Computed values

[SevenNet-0 (machine-learned potential)] NbWS2Se2, free-standing 2D crystal, ε_biax = -1.5% in plane: strain-induced change in total energy = 5.328 meV per atom, mean normal membrane stress (tension positive) = -1.824 N/m
[rev-vdW-DF2] ordered W0.5Mo0.5Te2 (No. 187), (0001) biaxial strain, ε = +1%: unit-cell parameter a = 3.570 Å, c = 14.02 Å, density ρ = 8.482 g/cc, avg. NN distance r_NN = 2.740 Å, shortest center-to-vertex distance in the Te coordination polyhedron = 2.738 Å, maximum first-shell Te–neighbour separation r_max = 2.743 Å
[SCAN] Nb3NiSe6 (No. 182) (remark: not the ground state): N(E) within ~0.4 eV of E_F = 0.374 states/eV per atom, spin polarization near the Fermi level = 13.73 %, largest atomic spin magnetic moment = 1.110 μB
[MACE-MPA-0 (machine-learned potential)] ordered W0.5Mo0.5O2 (No. 113) (remark: doubtful: it relaxed to a cell whose proportions differ from the given one's by over 8%): V/N = 12.5 Å3/atom
[rev-vdW-DF2] VReSe4 (No. 164), external pressure of 0.5 GPa: unit-cell parameter a = 3.305 Å, c = 24.92 Å, density ρ = 7.792 g/cc, avg. NN distance r_NN = 2.506 Å, mean distance between the selenium site and the 3 closest atoms = 2.509 Å
[PET-MAD-S 1.6 (machine-learned potential)] Na3LiS4 (P-6m2), -3% uniaxial strain along [0001], other dimensions held: strain-induced change in total energy = 3.472 meV per atom, uniaxial stress σ (positive in tension) = -1.864 GPa
[MEAM (force field)] L10 CuNi (P4/mmm), +2% uniaxial strain along [100]: strain-induced change in total energy = 2.515 meV per atom, uniaxial stress σ (positive in tension) = 3.410 GPa
[GGA-PBEsol] elemental gallium (No. 64) (remark: doubtful): cell length b = 7.645 Å [lab value: a = 4.523, b = 7.661, c = 4.524 Å (diffraction, on the paper's own axes)]
[GGA-PBE] Co2CS (No. 31), (010) biaxial strain, ε = -0.5%: strain component in the direction normal to (010) = 0.420 %
[GGA-PBEsol] YMnS3 (No. 194): largest atomic spin magnetic moment = 3.660 μB
[MACE-MPA-0+D3(BJ) (machine-learned potential)] Zn2SO4 (P2/c), -1.5% biaxial strain in the (001) plane: strain-induced change in total energy = 0.770 meV per atom, mean in-plane stress (negative in compression) = -0.581 GPa
[PBE+U] LiCoNbO4 (No. 95): unit-cell parameter a = 6.164 Å, c = 8.481 Å
[GGA-PBEsol] B2 cobalt monoaluminide: density ρ = 6.345 g/cc, avg. NN distance r_NN = 2.444 Å, unit-cell parameter a = 2.823 Å, mean distance between the cobalt site and the 8 closest atoms = 2.444 Å [lab value: density = 6.14 g/cm³ (B2, from lattice parameters), a = 2.87 Å (β, cP2)]
[LAK] Zr2Ti2NbN5 (No. 71), (100) biaxial strain, ε = -1.5%: computed band gap E_g = 0.00 eV
[GGA-PBE] rock-salt ZrN (Fm-3m): K_0 = 250 GPa [lab value: bulk modulus = 248 GPa]
[GGA-PBEsol] ZnIn5 (R32), +0.5% biaxial strain in the (0001) plane: N(E) within ~0.2 eV of E_F = 0.453 states/eV per atom, mean in-plane stress (negative in compression) = 0.377 GPa
[PBE+U] Ta2NbVO10 (No. 6), external pressure of 3 GPa: computed E_g (direct) = 1.874 eV
[GGA-PBEsol] ZnAl2 (I4/mmm), at 4 GPa: V/N = 14.9 Å3/atom
[r²SCAN] Sc2GaAlO6 (No. 187), -2.25% [1-100] uniaxial strain: avg. transverse strain ε_T = 0.749 %
[GGA-PBEsol] cubic barium metatitanate (No. 221), +1% [111] uniaxial strain: strain-induced change in total energy = 1.142 meV per atom, uniaxial stress σ (positive in tension) = 3.027 GPa
[GGA-PBEsol] RuNi (No. 123), uniaxial strain ∥ [100]: +3%, transverse dimensions constant: lowest zone-center optical phonon frequency (negative if imaginary) = 173.7 cm^-1
[PET-OMat-S (machine-learned potential)] ceria (ceric oxide) (No. 225), uniaxial strain ∥ [110]: +2%, transverse dimensions constant: lowest zone-center optical phonon frequency (negative if imaginary) = 240.1 cm^-1
[r²SCAN] ordered Ge0.1Si0.9 (No. 160): unit-cell parameter a = 3.861 Å, c = 47.28 Å, density ρ = 2.655 g/cc, avg. NN distance r_NN = 2.357 Å
[TPSS] CdZnW2O8 (No. 3), +2.4% [100] uniaxial strain (remark: doubtful): average electron effective mass = 1.92 m_0
[PW91] BaGeF6 (R-3m), +1.6% biaxial strain in the (0001) plane: computed band gap E_g = 5.53 eV
[SevenNet-l3i5 (machine-learned potential)] alpha-zirconium monosilicide: K_0 = 134 GPa
[rVV10] WMoS4 (P-6m2): K_0 = 59 GPa
[GGA-PBE] Li2TaPO6 (P4/m), at 8 GPa: unit-cell parameter a = 4.954 Å, c = 3.800 Å, density ρ = 5.729 g/cc, avg. NN distance r_NN = 1.862 Å, shortest center-to-vertex distance in the Li coordination polyhedron = 2.309 Å, maximum first-shell Li–neighbour separation r_max = 2.477 Å
[PET-MAD-S 1.6 (machine-learned potential)] CsHg4As3 (No. 123), lattice fixed to that of CsCd4As3: lowest zone-center optical phonon frequency (negative if imaginary) = -46.60 cm^-1
[r²SCAN] MnNiP (No. 189), (0001) biaxial strain, ε = +1.6%: N(E) within ~0.2 eV of E_F = 0.596 states/eV per atom, spin polarization near the Fermi level = -25.98 %, largest atomic spin magnetic moment = 3.199 μB
[mBJ] Y6ScInN8 (No. 12): average electron effective mass = 0.36 m_0
[rSCAN] CaHgAs (No. 194): N(E) within ~0.2 eV of E_F = 0.378 states/eV per atom